Simulation summary

- RbAuCdS₂ (space group Pcca, no. 54): r²SCAN-L theoretical max. energy gap near E_F 2.236 eV, theoretical energy gap between occupied and unoccupied states 2.236 eV [observed: RbAuCdS2 (orthorhombic): band gap = 2.81 eV]
- Pt₈Ag (space group P3̄1m, no. 162), (101̄0) facet, 8.3 Å thick: rVV10 electron work function 5.54 eV
- IrPd₂Te₆ (space group P3̄1m, no. 162): MACE-MPA-0 (machine-learned potential) (remark: without LO-TO splitting) highest optical phonon frequency at Γ 160 1/cm
- Zr2Co2Au (space group P4/mbm), neutral Zr vacancy, 30-atom cell: PBEsol DOS near E_F (about ±0.4 eV) 0.926 states/eV per atom, electron spin polarization in an energy window around E_F -2.80 %, total spin moment m_s of the cell 1.63 μ_B, maximum local spin moment 0.589 μ_B
- La₂Ir₄NiGe₃ (space group P4̄m2, no. 115), Ag at the Ir position (site 2 of 3), substitution level 1/12: PBEsol DOS near E_F (about ±0.4 eV) 0.683 states/eV per atom
- TaSiTe (space group P4/nmm, no. 129), neutral Si vacancy, 24 atoms/cell: r²SCAN+rVV10 DOS near E_F (about ±0.4 eV) 0.485 states/eV per atom
- NbW₄CrN₆ (space group P6̄m2, no. 187), neutral Cr on the W site (site 2 of 2), 48 atoms/cell: HSEsol (remark: not the ground state) total spin moment m_s of the cell 14.54 μ_B, maximum local spin moment 2.798 μ_B
- Ba3CrN3 (space group P63/m), B substituting for N, 1 in 12: r2SCAN substitution energy E_sub 3.75 eV
- AgSnSb (space group F4̄3m, no. 216): WC theoretical energy gap between occupied and unoccupied states 0.000 eV
- Ir8Cu (space group I4/mmm), (100) surface, 4.0 Å film: PBEsol surface energy per unit area 3.24 J m-2
- BaMg (space group P4/mmm, no. 123): r2SCAN DOS near E_F (about ±0.2 eV) 0.827 states/eV per atom, average Fermi velocity 5.225 10⁵ m/s
- ScRh₃Si₇ (space group R3̄c, no. 167), Pb at the Si position (9-fold site), substitution level 1/28: rev-vdW-DF2 (remark: doubtful: it includes the strain energy of another functional's geometry) substitution energy E_sub 2.66 eV
- PtSeTe (space group P2₁/m, no. 11), neutral Pt on the Se site, 24 atoms/cell: r2SCAN DOS near E_F (about ±0.4 eV) 0.258 states/eV per atom
- roquesite (copper indium sulfide), Se at the In position, substitution level 1/8: N12 (remark: doubtful: it includes the strain energy of another functional's geometry) substitution energy E_sub 3.06 eV
- Fe2PtPdNi2 (space group P4/mmm): LDA magnetization M 1.24 Bohr magnetons per atom
- magnesium telluride (space group Fm3̄m, no. 225): vdW-DF-cx V/N 26.6 A^3/atom [observed: MgTe (P63mc): volume = 32.42 Å³/atom (diffraction)]
- La₂Co₂BC₃ (space group P1, no. 1): HSE06 (remark: doubtful: it includes the strain energy of another functional's geometry) ΔH_f -0.17 eV atom⁻¹
- Fe₄Pd₅ (space group I4/mmm, no. 139), (110) facet, 11.3 Å thick: HSE12 (remark: doubtful: the cells may be in different spin or electronic states, so their differences needn't come from the stated change) DOS near E_F (about ±0.2 eV) 0.294 states/eV per atom, electron spin polarization in an energy window around E_F -17.69 %, maximum local spin moment 3.625 μ_B
- Ca6FeN5 (space group P63/mcm), neutral Fe-on-Ca antisite, 24-atom cell, from the pure elements: r2SCAN defect formation energy 2.21 eV
- Cs₂Ni₃S₄ (space group Fmmm, no. 69), (110) facet, 5.0 Å thick: r²SCAN+rVV10 (remark: doubtful: it includes the strain energy of another functional's geometry) surface energy per unit area 0.79 J m-2
- PtAu3 (space group Pmmm), neutral Au vacancy (next to 10 Au and 2 Pt), 32-atom cell: PBEsol DOS near E_F (about ±0.4 eV) 0.466 states/eV per atom
- Fe₁₂B₅Si (space group Immm, no. 71): r2SCAN (remark: doubtful: the cell's symmetry or starting geometry may have kept it from a lower structure) DOS near E_F (about ±0.4 eV) 0.577 states/eV per atom, electron spin polarization in an energy window around E_F -38.36 %, maximum local spin moment 2.687 μ_B
- Sr₂ScPd₇P₃ (space group I4̄m2, no. 119), K at the Sr position, substitution level 1/4: r2SCAN DOS near E_F (about ±0.4 eV) 0.418 states/eV per atom
- Sr₂AlBiO₆ (space group I4/m, no. 87), (100) facet, 11.1 Å thick: HSE06 average nearest-neighbor distance 2.007 Å, distance between the top and bottom atomic planes of the slab 10.94 Å, minimum atomic pair distance r_min 1.745 Å